Computed values

compound & space group & case & method & computed E_gap [eV] & experiment \\
\hline
Th4N2Bi2SO & No. 21 & - & HSE06 & 0.67 & - \\
La4CoPdN4 & No. 65 & - & HSE06 & 0.00 & - \\
Y5ScNi2Zn4 & No. 12 & biaxially strained by +1% in the (001) plane & HSE06 & 0.00 & - \\
B2 PdCu & Pm-3m & - & sX-LDA & 0.00 & band gap 0 eV (metallic, no gap) \\
Mg3Pt2In2 & No. 166 & - & optB88-vdW & 0.00 & - \\
chalcopyrite ZnGeP2 & I-42d & -1.5% biaxial strain in the (110) plane & WC & 1.08 & unstrained ZnGeP2 (chalcopyrite, I-42d): band gap 2.2 eV (0 K, direct) \\
ScAlO3 & P63/mmc & - & GW (G0W0 from PBEsol) & 5.04 & - \\
Sr2As2O2S3 & No. 12 & - & HSE06 & 1.84 & - \\
Ba5Ga5Sn & No. 187 & biaxially strained by +1.2% in the (0001) plane & LDA & 0.00 & - \\
Y2AlSi & No. 38 & - & HSE06 & 0.00 & - \\
Sc2GeSe4 & No. 12 & - & r2SCAN & 0.70 & - \\
AgCdGaTe2Se & No. 9 & biaxially strained by -1.5% in the (100) plane & PBEsol0 & 1.56 & - \\
HfVO4 & No. 12 & - & HSE06 & 3.02 & - \\
NbCoCu4 & No. 216 & - & HSEsol & 0.00 & - \\
C4H6N4O3S2 & No. 2 & at 6 gigapascals & rev-vdW-DF2 & 2.94 & - \\
Sr3WS6 & C2/m & - & rSCAN & 0.55 & - \\